Computed values

Al3 Li1 (P63/mmc) by PET-OMat-S (machine-learned potential) → volume 16.3 Å³ per atom
In4GaSb5 (Cm), +1.2% biaxial strain in the (001) plane by DFT-PBE → volume 35.6 Å³ per atom
F6 Li2 V1 (P42/mnm) by DFT-PBEsol → volume 10.4 Å³ per atom
C3 Si1 (P-4m2), (001) plane strained biaxially by +4.5% by DFT (LDA) → volume 8.4 Å³ per atom
Co1 F2 (P42/mnm), (001) plane strained biaxially by -4.5% by PET-OMat-S (machine-learned potential) → volume 11.5 Å³ per atom [experiment: unstrained Co1 F2 (P42/mnm): volume = 11.69 Å³/atom (diffraction)]
Ge3 Si3 Sn2 (Pm), (001) plane strained biaxially by +2.4% by PET-OMAD-S (machine-learned potential) → volume 25.2 Å³ per atom
O5 Ta1 V1 (P2/m) by MS2 → volume 11.2 Å³ per atom [experiment: O5 Ta1 V1 (Pnma): volume = 16.19 Å³/atom (diffraction)]
Ge5Si3 (R3m), +1.5% uniaxial strain along [0001] by SevenNet-0 (machine-learned potential) → volume 22.3 Å³ per atom
Li2PbTiO4 (I-4m2), at 6 GPa by LDA+U → volume 11.7 Å³ per atom
Mg1 O8 Zn7 (Cm), +1% strain applied along the [100] axis by PET-OMat-S+D3(BJ) (machine-learned potential) → volume 12.1 Å³ per atom
O6 Sr2 Te1 Zn1 (C2/m), (001) plane strained biaxially by -0.75% by DFT-PBEsol → volume 12.5 Å³ per atom
Au2 In3 Pd1 Sn6 (Cm), (100) plane strained biaxially by +1.5% by DFT-PBEsol → volume 25.1 Å³ per atom
N1 W1 (I4/mmm) by PET-OMAD-S (machine-learned potential) → volume 11.5 Å³ per atom [experiment: N1 W1 (P-6m2): volume = 10.23 Å³/atom (diffraction)]
C1 Ge3 Si4 (Amm2), -0.8% strain applied along the [010] axis by DFT-PBEsol → volume 18.2 Å³ per atom
zinc-blende GaN by DFT (LDA) → volume 11.2 Å³ per atom [experiment: GaN (P63mc): volume = 11.52 Å³/atom (diffraction)]
B1 O4 P1 (P1) by MACE-MPA-0 (machine-learned potential) → volume 10.8 Å³ per atom [experiment: B1 O4 P1 (P3121): volume = 9.48 Å³/atom (diffraction)]
wurtzite GaSb, -1.2% strain applied along the [11-20] axis by PBE+D3 → volume 29.4 Å³ per atom
Ge5 Si3 Sn2 (R3m), (11-20) plane strained biaxially by -1.5% by PET-OMat-S (machine-learned potential) → volume 24.5 Å³ per atom
β-NiMn by DFT-r2SCAN → volume 12.5 Å³ per atom [experiment: volume = 13.23 Å³/atom (diffraction)]
Cd2TeS (P4/mmm) by DFT-PBE → volume 24.8 Å³ per atom
TaNb5C2N4 (C2/m) by PET-OMAD-S (machine-learned potential) → volume 10.7 Å³ per atom
ScGaN2 (R-3m) by DFT (LDA) → volume 10.0 Å³ per atom
Bi1 Ca2 O6 Ta1 (Pmm2) by r²SCAN+rVV10 → volume 16.1 Å³ per atom
Al6 N5 P1 (P31m) by PET-OMAD-S (machine-learned potential) → volume 11.7 Å³ per atom